Simulation summary

Mg2Pb3S3Se2 in R-3m, +2% (10-10) biaxial strain, out-of-plane dimension fixed
functional: GGA-PBEsol
remark: without LO-TO splitting
highest zone-center phonon frequency: 284 cm⁻¹

potassium lanthanum oxide (KLaO2) in P63/mmc
functional: DFT-LDA
bulk modulus: 78 GPa

elpasolite cesium sodium indium chloride, cell parameters taken from Cs2AgInCl6
functional: GGA-PBEsol
remark: without LO-TO splitting
highest zone-center phonon frequency: 296 cm⁻¹
expt.: unstrained Cs2NaInCl6 (Fm-3m): highest zone-centre phonon = 294.6 cm⁻¹ (single crystal, Raman spectroscopy)

Ca2AgAuCu2Si4 in C222
functional: r2SCAN meta-GGA
volume: 18 Å³ per atom

RuAg intermetallic in Pmma
functional: HSEsol
density of states within about 0.2 eV of the Fermi level: 0.453 states/eV per atom
mean Fermi velocity: 5.392 10⁵ m/s

CeFeGe3 in I4mm, -2% uniaxial strain along [001]
functional: r2SCAN meta-GGA
remark: without LO-TO splitting
highest zone-center phonon frequency: 332 cm⁻¹

Zr8Co3Ni intermetallic in P422
functional: GGA-PBEsol
volume: 18 Å³ per atom

potassium cobalt telluride (KCoTe2) in R3m, cell parameters taken from KCoSe2
functional: GGA-PBEsol
lowest optical phonon at the zone centre (negative if imaginary): 140.3 cm⁻¹

Zn2RuGa3 intermetallic in R-3m
functional: HSE06 hybrid DFT
calculated band gap: 0.0 eV

Ta4Pd3Pt3 intermetallic in Cmmm
functional: r2SCAN+SOC
formation energy: -0.5 eV per atom

TiSn2Se6 in C2/m
functional: rVV10
formation energy: -0.5 eV per atom

HfZrGe2O8 in I-4m2, +3% (100) biaxial strain, out-of-plane dimension fixed
functional: r2SCAN meta-GGA
lowest optical phonon at the zone centre (negative if imaginary): 122.5 cm⁻¹
mean electronic relative permittivity: 4.166
long-wavelength refractive index (mean over directions): 2.041

yttrium gallium telluride (YGaTe3) in Cmc21
functional: r2SCAN+D3(BJ)
mean electron effective mass: 0.28 electron masses

HfSH2 in R3m
functional: HISS
lowest optical phonon at the zone centre (negative if imaginary): 269.7 cm⁻¹

CuAuC8N6 in Cm
functional: PBEsol+D3
remark: doubtful: it includes the strain energy of another functional's geometry
energy of mixing from CuC4N3 and AuC4N3 in the Ima2 structure: 14.04 meV/atom

Hf2Zr8CuAu intermetallic in I4/mmm
functional: GGA-PBEsol
bulk modulus: 110 GPa

AlBN2 in Pmn21, under biaxial strain of +3% in the (100) plane
functional: HSE06 hybrid DFT
calculated band gap: 5.2 eV

PbBrI in P21/m, under biaxial strain of +2% in the (100) plane
functional: HSE06+BSE
refractive index at 589 nm with excitons: 2.698

lithium orthothiophosphate (Li3PS4) in I-43m
functional: GGA-PBEsol
static dielectric constant: 60

CdZnGeSe4 in I-4, +2.4% strain along [100], no Poisson relaxation
functional: r2SCAN meta-GGA
lowest optical phonon at the zone centre (negative if imaginary): 64.03 cm⁻¹

NiIr3 in Pm-3m
functional: HSE12s
remark: doubtful; without LO-TO splitting
highest zone-center phonon frequency: 231 cm⁻¹

Hf3ZrCN2 in I4mm, cell parameters taken from Hf3NbCN2
functional: r2SCAN meta-GGA
density of states within about 0.2 eV of the Fermi level: 0.462 states/eV per atom

InGa2P2Bi in Cm
functional: GGA-PBEsol
volume: 25 Å³ per atom

RuAgZnSn intermetallic in F-43m
functional: HSE06 hybrid DFT
formation energy: 0.1 eV per atom

Au5Ni intermetallic in P4/mmm
functional: EAM (force field)
volume: 16 Å³ per atom

Pb3Si2C3 in Fmm2
functional: PET-OMat-S (machine-learned potential)
lowest optical phonon at the zone centre (negative if imaginary): -146.0 cm⁻¹

hafnium tin sulfide (HfSn3S8) in R-3m
functional: r2SCAN meta-GGA
formation energy: -0.8 eV per atom

Si3Ge2Sn in P3m1
functional: GFN1-xTB (tight binding)
volume: 24 Å³ per atom

Au2InAlS2Se2 in C2
functional: r2SCANh
calculated band gap: 2.4 eV

vanadium iron fluoride (VFeF6) in R-3, +2% (0001) biaxial strain, out-of-plane dimension fixed
functional: HSE12
net magnetic moment: 0.4 μB per atom

NiCu2Zn intermetallic in Fm-3m
functional: PET-OMat-S (machine-learned potential)
lowest optical phonon at the zone centre (negative if imaginary): 168.8 cm⁻¹

LaPbSbO6 in P312, cell parameters taken from LaSnSbO6
functional: DD-r2SCANH
calculated band gap: 5.1 eV